Simulation summary

[DFT (PBE)] Cs2TiCl3Br3 (R3m), at 4.5 GPa: volume = 27 Å³ per atom
[DFT (PBE)] Tm2Cr4Ru13 (R3m): volume = 15 Å³ per atom
[DFT (PBE)] orthorhombic Hf4CN3 (Cmmm, #65), +1% biaxial strain parallel to (001): volume = 12 Å³ per atom
[PET-OMAD-S (machine-learned potential)] orthorhombic Ta2ReMoP4 (Pmm2, #25): volume = 15 Å³ per atom
[DFT (PBE)] tetragonal K3Cd2Cl7 (I4/mmm, #139), -2.25% biaxial strain parallel to (100): volume = 29 Å³ per atom
[DFT (r2SCAN)] trigonal HfSiC2 (P3m1, #156): volume = 13 Å³ per atom
[SevenNet-0 (machine-learned potential)] rhombohedral Li2NbBiO6 (R3, #146), -2% biaxial strain parallel to (0001): volume = 12 Å³ per atom
[SevenNet-0 (machine-learned potential)] ScRe6Sn6 (P6/mmm): volume = 19 Å³ per atom
[DFT (PBE)] orthorhombic NbO2 (Pbcn, #60): volume = 12 Å³ per atom; vs experiment: NbO2 (I41/a): volume = 11.68 Å³/atom (diffraction)
[DFT (PBEsol)] InAlO3 (R32), +2.25% uniaxial strain along [0001]: volume = 11 Å³ per atom
[DFT (PBE)] trigonal Cd3Hg3SSe5 (P3m1, #156): volume = 30 Å³ per atom
[DFT (PBE)] hexagonal Sn3P4 (P63/m, #176): volume = 30 Å³ per atom
[DFT (r2SCAN)] tetragonal TaW2Ge3Si3 (I4mm, #107): volume = 15 Å³ per atom
[vdW-DF2] orthorhombic NbSnO4 (Cmmm, #65), under 9 GPa: volume = 13 Å³ per atom
[PBE+D3(BJ)] In2Ga2Se3Te (Cm), +1% biaxial strain in the (100) plane: volume = 29 Å³ per atom
[DFT (PBEsol)] cubic NbN: volume = 11 Å³ per atom; vs experiment: volume = 10.57 Å³/atom (diffraction)